Calculated properties

crystal, symmetry, case, method, remark, result, expt.
NdFeCuSi3, P-6m2, -, PET-OMat-S (machine-learned potential), -, volume 15.0 Å³/atom, -
PbSiP2, R3m, -, MACE-MPA-0 (machine-learned potential), doubtful: it includes the strain energy of another functional's geometry, energy of formation 0.09 eV/atom, -
carbon (C), No. 227, -, HSE06, -, calculated band gap 5.28 eV, band gap = 5.5 eV (diamond)
V2Ni, Fm-3m, at 12 GPa, PBE, -, lattice constant a 5.464 Å; density 6.539 g/cm³; mean distance to the nearest neighbour 2.366 Å; shortest distance from V to its first shell of neighbours 2.366 Å; longest distance from V to its first shell of neighbours 2.366 Å; change in volume -6.426 %, -